{"compound": "dicopper antimonide", "space_group": "No. 225", "method": "HSE06 hybrid DFT", "calculated energy gap [eV]": 0.0, "measured": "Cu2Sb (P4/nmm): band gap 0 eV (a metal, no gap)"}